Simulation summary

## HgSe (P3$_2$21)
GW (G0W0 from PBE) results
computed smallest direct gap: 2.054 eV
measured: HgSe (F-43m): band gap = 0.0 eV (zero-gap material)

## Ga$_2$InMn$_9$ (P$\bar{6}$2m)
PBEsol results
remark: doubtful
volume: 11.8 Å³ per atom

## CoRuSi$_2$ (P4/mmm)
PW91 results
volume: 11.9 Å³ per atom

## 1T-PtSe$_2$ (P$\bar{3}$m1), biaxial ε$_∥$ = -0.75%, (0001) plane
LDA results
remark: without LO-TO splitting
highest zone-center phonon frequency: 223 cm⁻¹

## Mo$_3$VS$_8$ (P$\bar{6}$m2)
PBE+D3(BJ) results
remark: doubtful
volume: 17.0 Å³ per atom

## BaAg5 (P6/mmm), -0.8% biaxial strain in the (0001) plane
PET-OMat-S (machine-learned potential) results
volume: 23.3 Å³ per atom
measured: unstrained BaAg5 (P6/mmm): volume = 22.42 Å³/atom (diffraction)

## Ge$_2$Si (P3m1)
LAK results
hole mass (harmonic mean over directions): 0.141 m_e

## SnSi2GeO8 (C2)
PBE0 results
computed smallest direct gap: 6.114 eV

## HfSiO4 (F-43m), on the lattice of GeSiO4
PBE+rVV10L results
mean electron effective mass: 0.65 electron masses

## Nb$_2$SSe$_3$, 2D slab
LDA results
density of states within about 0.2 eV of the Fermi level: 0.814 states/eV per atom

## Al$_4$AsP$_3$ (P$\bar{4}$3m), (111) biaxial strain, ε$_∥$ = +1.5%, ε$_⊥$ = 0
GFN1-xTB (tight binding) results
lowest optical phonon at the zone centre (negative if imaginary): 101.9 cm⁻¹

## SnMn$_3$N (R$\bar{3}$m), under 16 GPa pressure
PBE results
net magnetic moment: 0.00 μB per atom
measured: SnMn3N (perovskite, Pm-3m) at ambient pressure: saturation moment per atom = 0.396 μB (ferromagnetic, per Mn atom)